DFT results

langasite-type calcium tantalum gallium silicate was studied in r2SCAN+D3, where its ΔHf equals -2.9 eV per atom.

Within r2SCAN+D4, L12-ordered Fe₃Pt is found to have an atomic volume of 13 Å³/atom. In the lab, it shows a volume of 14.49 Å³/atom (diffraction).

Within r2SCAN+rVV10, t-zirconium oxide is found to have a cohesive energy of 7.67 eV per atom. Measurements on ZrO2 (phase not stated) find a cohesive energy of 7.573 eV per atom (heats of formation).

NaYTe₄O₁₀ [P4₂/nbc, tetragonal] was studied in revPBE, where its atomic volume equals 18 Å³/atom. Experiment gives NaYTe4O10 (P42/nbc) a volume of 16.82 Å³/atom (298 K, diffraction).

antimony sulfide bromide (SbSBr) [Pnma, orthorhombic] was studied in HSE06, corrected for spin-orbit coupling, where its ΔHf equals -0.5 eV per atom.

Within r2SCANh, normal spinel magnesium aluminium oxide is found to have a ΔHf of -3.3 eV per atom. In the lab, MgAl2O4 (Fd-3m) shows a formation enthalpy of -2299 kJ/mol (298 K, NIST-JANAF thermochemical tables).

LiYF4 [I41/a] was studied in optB86b-vdW, where its a-axis length equals 5.178 Å and its unit-cell parameter c equals 10.756 Å. In experiments on it, a = 5.155 Å (scheelite, single crystal).

Within LDA, LiIn [Fd3̄m, cubic] is found to have a C33 of 50.4 GPa, a C44 of 36.6 GPa and a C66 of 36.6 GPa. Experiment gives it a C44 of 26.36 GPa (single crystal, 293 K, ultrasonic).

Within r2SCAN+rVV10, L12 uranium trialuminide (remark: in its own antiferromagnetic order) is found to have a net magnetic moment μ of 0.0 Bohr magnetons per atom.

Within diffusion Monte Carlo, caesium hydroxide (CsOH) [Cmc2₁, orthorhombic] (on the r2SCAN structure) is found to have a cohesive energy of 3.37 eV per atom.

α-nitrate of potash was studied in HSEsol, where its atomic volume equals 16 Å³/atom. In experiments on it, the volume is 15.96 Å³/atom (298 K, diffraction).

magnesium monoxide (MgO) [Fm3̄m, cubic] (on the r2SCAN structure) was studied in QSGW with the vertex, where its calculated direct gap Eg^dir equals 8.73 eV. In the lab, MgO (Fm-3m) shows a band gap of 7.7 eV (approximate).